First-principles data

When Cu₂InO₄Sc (No. 12) is calculated with PBE+U, the calculated bandgap is 1.2 eV. When ordered Ge₀.₅Si₀.₅O₂ (No. 5) (+1.5% strain applied along the [100] axis) is calculated with HSE06@PBE, the calculated bandgap is 6.2 eV. We ran GGA-PBEsol on FeGeSi (Ima2) and found that its calculated bandgap is 0.0 eV. We ran LDA on ClCuMgP (No. 25) and found that its calculated bandgap is 0.0 eV. When TiMn2 (P63/mmc) (-2.4% biaxial strain in the (0001) plane) is calculated with r²SCAN (remark: doubtful), the calculated bandgap is 0.0 eV. When Ge₂Se₃Sn (No. 8) (applied [001]–[010] shear of +1.5%) is calculated with HSEsol, the calculated bandgap is 0.3 eV. We ran WC on C₃HfN₃Zr₅ (No. 8) (using the HfTi₅C₃N₃ cell parameters) and found that its calculated bandgap is 0.0 eV. When ZnHg3Te4 (Cm) is calculated with GGA-PBE, the calculated bandgap is 0.0 eV. When γ-N₃Nb₄ (No. 139) (applied [110]–[001] shear of +1.2%) is calculated with r²SCAN, the calculated bandgap is 0.0 eV. As measured, unstrained NbN0.75 (alloy) has a band gap of 0 eV (metallic, no gap). We ran HSEsol on YSc3Al2N6 (C2) (remark: doubtful: the step to a band edge, which was taken from another method's bands, may not hold here) and found that its calculated bandgap is 1.6 eV. When BaO₉Sn₃Sr₂ (No. 123) ((001) biaxial strain, ε = +1.6%) is calculated with r²SCAN, the calculated bandgap is 1.7 eV. When GaNO₂Sr (No. 123) is calculated with AM05, the calculated bandgap is 0.0 eV. When Ca₃O₉SnTi₂ (No. 6) (using the Pb₃Ti₂SnO₉ cell parameters) is calculated with LAK, the calculated bandgap is 3.1 eV. When ordered Ge₀.₂₅Si₀.₇₅ (No. 115) ((100) biaxial strain, ε = +1.5%) is calculated with B3LYP, the calculated bandgap is 1.6 eV. When Mg₂O₂PY (No. 139) (using the Mg₂ScPO₂ cell parameters) is calculated with LDA, the calculated bandgap is 0.0 eV. When ordered Cd₀.₅Zn₀.₅Se (No. 156) is calculated with HSE06@PBE, the calculated bandgap is 1.5 eV. In the lab, Cd0.5Zn0.5Se (alloy, F-43m) shows a band gap of 2.1 eV (experimental value quoted from Adachi's 2009 compilation). We ran GW (G₀W₀@PBE) on SnGeSeTe (Pm) (at 1 GPa) and found that its calculated bandgap is 0.3 eV. When YLaSiGeO7 (P1) (+3.6% biaxial strain in the (010) plane) is calculated with HSE, the calculated bandgap is 6.0 eV. We ran LDA on Ca₂O₅Zn₃ (No. 160) and found that its calculated bandgap is 1.2 eV. We ran GLLB-SC on AlN (-1.5% strain applied along the [112̄0] axis) and found that its calculated bandgap is 6.6 eV. Experiment gives unstrained AlN (wurtzite, P63mc) a band gap of 6.28 eV (300 K). We ran GGA-PBE on CoGeNiSi (No. 26) (-2.25% biaxial strain parallel to (100), zero out-of-plane strain) and found that its calculated bandgap is 0.0 eV. When ordered In₀.₅Ga₁.₅O₃ (No. 148) (R3̄ chemical order, 50% hetero-pairs) is calculated with HSE06@PBE, the calculated bandgap is 3.3 eV. In the lab, In0.5Ga1.5O3 (alloy, monoclinic beta-Ga2O3 type (dominant), C2/m) shows a band gap of 4.55 eV (film). We ran LDA on IrNi₃Sn₄ (No. 160) and found that its calculated bandgap is 0.0 eV. We ran GGA-PBE on C₃Hf₄N₃Zr₂ (No. 8) and found that its calculated bandgap is 0.0 eV. When ZrTiSe4 (P-4m2) (at 1 GPa) is calculated with PBE+D3(BJ) (remark: doubtful: so small a gap may close between the k-points), the calculated bandgap is 0.0 eV. When Mn₃Sn (No. 194) (AFM, alternating (0001) planes) is calculated with GGA-PBE, the calculated bandgap is 0.0 eV. As measured, Mn3Sn (P63/mmc) has a band gap of 0 eV (a metal, no gap). When ordered Ga₀.₅Al₀.₅N (No. 156) (-1.5% biaxial strain parallel to (0001), zero out-of-plane strain) is calculated with HSE06@PBE, the calculated bandgap is 3.9 eV. When CdO₃Zn₂ (No. 36) ((001) biaxial strain, ε = -2%) is calculated with GGA-PBE, the calculated bandgap is 0.2 eV. We ran PBE0@PBE on chalcopyrite NaPN2 (I-42d) (-2.4% biaxial strain in the (001) plane) and found that its calculated bandgap is 6.8 eV. We ran HSE06@PBE on SnGeC14 (P-4m2) and found that its calculated bandgap is 2.7 eV. When an atomically thin sheet of ReTe₄V is calculated with GGA-PBE, the calculated bandgap is 0.6 eV. When As₄O₃S₃ (No. 5) is calculated with HSE06@PBE, the calculated bandgap is 3.0 eV.